Computed values

With TASK, we obtain for La$_2$MgPbO$_5$ [Immm, #71] a hole mass (harmonic mean over directions) of 0.996 m_e. Calculations on C15b Ni$_4$LaMg (+3% biaxial strain in (001), no Poisson relaxation) with PET-OMAD-S (machine-learned potential) yield an energy relative to the unstrained cell of 18.90 meV/atom and a mean in-plane stress, positive in tension of 6.511 GPa. With r2SCAN, we obtain for Mg$_2$Cd$_3$Se$_5$ [Imm2, #44] a volume of 27.8 Å³/atom. With PET-OMat-S (machine-learned potential), we obtain for VCu [Pm-3m] (remark: doubtful: the cell is unstable against strain in DFT) an elastic constant C11 of 117.8 GPa, an elastic constant C12 of 168.8 GPa and an elastic constant C44 of 91.51 GPa. With HSE06, we obtain for ZrNb2WC4 [C2/m] a density of states within about 0.2 eV of the Fermi level of 0.310 states/eV per atom. With OFR2, we obtain for Al$_3$Fe$_2$Mn [Cmmm, #65] (P = 8 GPa) a volume of 11.4 Å³/atom. Calculations on NaKPo [P4/nmm, #129] with PBEsol yield an extinction coefficient at 193 nm of 1.563. Calculations on C$_4$H$_{12}$CuN$_2$O$_4$ [P2$_1$/c, #14] (P = 2 GPa) with DD-r2SCANH yield a calculated band gap of 6.80 eV. Calculations on Ni$_2$Co$_{20}$FeMn [Amm2, #38] with HSE06 yield a net magnetic moment of 1.84 μB/atom. With PBEsol, we obtain for NiSeO$_3$ [Pnma, #62] (remark: not the ground state; doubtful) a hole mass (harmonic mean over directions) of 1.598 m_e. Calculations on Ta4Sb2AsP [P-3m1] with OFR2 yield a volume of 19.2 Å³/atom. Calculations on ZnPtTaLi [F-43m, #216] with N12 yield an elastic constant C44 of 133.9 GPa, a Poisson's ratio (Hill average) of 0.287, a longitudinal speed of sound in a polycrystal of 4.624 km/s, a transverse speed of sound in a polycrystal of 2.527 km/s and an elastic Debye temperature of 346.2 K. Calculations on ZnHf$_2$C [P6$_3$/mmc, #194] with r2SCAN yield a density of states within about 0.2 eV of the Fermi level of 0.477 states/eV per atom. Calculations on Pd$_2$GeS$_6$ [C2/m, #12] with rev-vdW-DF2 yield a calculated smallest direct gap of 0.677 eV. With PBEsol, we obtain for LuSe$_2$ [Pmmn, #59] (under uniaxial strain of +3% in the [100] direction, other dimensions fixed) (remark: doubtful: the k-mesh, or the interpolation on it, may be too coarse) an energy relative to the unstrained cell of 3.269 meV/atom. Calculations on Cu$_3$AgPd$_2$ [P4/mmm, #123] with MACE-MPA-0 (machine-learned potential) yield a lowest optical phonon at the zone centre (negative if imaginary) of 96.43 cm⁻¹. With HSE06+D3, we obtain for GaInO$_3$ [Cmc2$_1$, #36] (+1% equibiaxial strain in (010)) a volume of 12.9 Å³/atom. Experimentally, unstrained GaInO3 (P63/mmc) has a volume of 11.42 Å³/atom (diffraction). With HSE06, we obtain for Hg$_2$Au$_5$Mg [I4/mmm, #139] a density of states within about 0.2 eV of the Fermi level of 0.255 states/eV per atom. Calculations on Mo$_2$PbCaO$_8$ [I-4, #82] with SevenNet-l3i5 (machine-learned potential) yield a lowest optical phonon at the zone centre (negative if imaginary) of 70.94 cm⁻¹. Calculations on Ba2AlSnP [P21/m] with SevenNet-0 (machine-learned potential) yield a volume of 35.9 Å³/atom. With LDA, we obtain for CaTiF5 [C2/c] a largest spin moment on one atom of 0.902 μB. With r2SCAN, we obtain for NiCuYGe$_2$ [I-4m2, #119] a reflectance at 589 nm of 42.05 %, a refractive index at 589 nm of 2.598, an extinction coefficient at 589 nm of 2.233, a refractive index at 193 nm of 1.644 and an extinction coefficient at 193 nm of 2.325. Calculations on Bi$_2$Sr$_3$S$_6$ [R-3m, #166] with LDA yield a hole mass (harmonic mean over directions) of 2.596 m_e. Calculations on Ruddlesden-Popper ZrBa$_2$O$_4$ (+2% uniaxial deformation along [001]) with r2SCAN yield a volume of 17.1 Å³/atom. In the lab, unstrained ZrBa2O4 (I4/mmm) shows a volume of 17.16 Å³/atom (diffraction).